Calculated properties

AgScInAl (Pmmm), +0.75% uniaxial strain along [010] by rSCAN → average DOS within approximately ±0.2 eV of the Fermi level 0.500 states/eV per atom, ⟨vF⟩ 6.440 10⁵ m/s
AuPdPt₂Mg₄ (R3̄m) by r2SCAN meta-GGA → theoretical band-gap energy 0.00 eV
AuCr₂Se₄ (Fd3̄m) by r2SCAN+rVV10 → enthalpy of formation -0.60 eV per atom
NiMo₃V₄ (P4/mmm) by optB86b-vdW+SOC → theoretical band-gap energy 0.00 eV
Ba2Sr4N3H3 (C2/m) by HSE03 (remark: doubtful) → hole effective mass (harmonic mean over directions) 1.691 mₑ
Ni₂CoFe₃ (C2/m) by DFT (PBEsol) → D_calc 8.839 g/cm^3, mean nearest-neighbour distance 2.464 Å, unit cell dimension a 7.770 Å, b-axis length 3.531 Å, lattice parameter c 4.940 Å, conventional-cell β 107.6 °
Sn₂Zr (I4₁/amd) by DFT (PBEsol) → average DOS within approximately ±0.4 eV of the Fermi level 0.434 states/eV per atom
Ba4CoNi3Ga8 (Cm) by HSEsol → average DOS within approximately ±0.4 eV of the Fermi level 0.497 states/eV per atom
Sr₃GeH₂ (Cmcm) by DFT (PBEsol) → VRH shear modulus G 19.31 GPa, modulus of elasticity (Hill average) 47.67 GPa, VRH Poisson's ratio 0.235, polycrystalline longitudinal sound velocity 3.832 km/s, transverse elastic wave velocity in the polycrystal 2.256 km/s
TiBa₂GeO₆ (P4/mmm) by GW (G0W0 from HSE06) → theoretical smallest valence-to-conduction band gap at the same k-point 4.456 eV, optical transition energy (median) 10.40 eV
Y2Fe17 (R-3m) by MACE-MPA-0 (machine-learned potential) → enthalpy of formation -0.01 eV per atom
C3H6N8 (P-1), at 2 GPa by HSE06+D3(BJ) → mean atomic volume 7.9 Å3/atom; vs observed: C3H6N8 (P-1) at ambient pressure: volume 8.57 Å³/atom (150 K, diffraction)
Ta2WVTe8 (P3m1), -0.8% biaxial strain in the (0001) plane by rev-vdW-DF2 → spin polarization P close to the Fermi level -4.53 %, maximum local spin moment 0.877 μ_B, average in-plane stress (σxx + σyy)/2 (tensile > 0) -1.039 GPa
Re₃TaTi (Fmm2), at 5 GPa by r2SCAN meta-GGA → average DOS within approximately ±0.2 eV of the Fermi level 0.550 states/eV per atom
VNaBr₆ (F4̄3m) by HSE06 hybrid DFT → theoretical smallest valence-to-conduction band gap at the same k-point 1.181 eV, optical transition energy (median) 3.433 eV
In₃KAs₂Se₂ (P4̄m2) by r2SCAN meta-GGA → mean atomic volume 32.0 Å3/atom